DFT results

Q: What does PBE give for the magnesium arsenide Mg3As2 (Pn-3m)?
A: The electron band mass is 0.09 m_0.

Q: What does mBJ give for In3Ga3As2PSb3 (Pm)?
A: The theoretical band gap is 0.30 eV.

In the lab, YTaO4 (P2/c) shows an optical gap of 5.1 eV (at an unstated temperature, from absorption and luminescence, on a powder).
Q: What does PBEsol give for the yttrium tantalum oxide YTaO4 (P21)?
A: The theoretical band gap is 3.06 eV.

Task: estimate the PBEsol result for Zr at the Hf position in hafnium titanium vanadium nitride Hf2TiVN4 (Cmmm) (dopant: Zr, 12.5%).
Answer: lattice constant a 6.166 angstrom, cell parameter along the b axis 8.704 angstrom, cell length c 3.085 angstrom, mean distance between the dopant and its 6 nearest neighbours 2.203 angstrom and relative change in volume per atom 0.342 %

Q: What does PBEsol give for the lanthanum palladium antimonide LaPd2Sb2 (P4/nmm)?
A: The average volume per atom is 22.3 Å³ per atom.

Task: estimate the LDA result for the (100) surface plane of zirconium titanium nitride ZrTiN (Pmn21) (film 7.8 angstroms in thickness).
Answer: theoretical band gap 0.00 eV

Task: estimate the PBE result for ordered GaP0.5As0.5(11-20) surface (P3m1) (film 3.9 angstroms in thickness).
Answer: EA 3.75 eV

In experiments on bulk Ge2Sb2Te5 (hexagonal), the optical gap is 0.5 eV (indirect, r = 2, approximate, Tauc plot).
Q: What does HSE06 give for Ge2Sb2Te5(010) surface (Cm) (film 6.1 angstroms in thickness)?
A: The theoretical band gap is 0.98 eV.

Task: estimate the PBE result for La4N3H3(100) surface (P2/m) (film 12.0 angstroms in thickness) (remark: doubtful: it includes the strain energy of another functional's geometry).
Answer: surface energy per unit area 0.67 J/m2

Task: estimate the PET-OMAD-S (machine-learned potential) result for ordered Cd0.6Zn0.4S0.6Te0.1Se0.3 (P1).
Answer: formation energy -0.63 eV atom⁻¹

Q: What does r²SCAN give for Bi at the Sn position (site 2 of 3) in ordered Sn0.75Ge0.25O2 (Pmmm) (1 of 6 replaced)?
A: The lattice constant a is 3.178 angstrom, the cell parameter along the b axis is 6.664 angstrom, the cell length c is 6.728 angstrom, the mean distance between the dopant and its 6 nearest neighbours is 2.163 angstrom and the relative change in volume per atom is 3.511 %.

Q: What does r²SCAN give for a neutral missing Mo atom in molybdenum tungsten nitride MoW2N3 (R32) (supercell size: 24 atoms)?
A: The average outward displacement of the defect's nearest neighbors is 0.034 angstrom and the maximum displacement of a host atom from its unrelaxed position is 0.065 angstrom.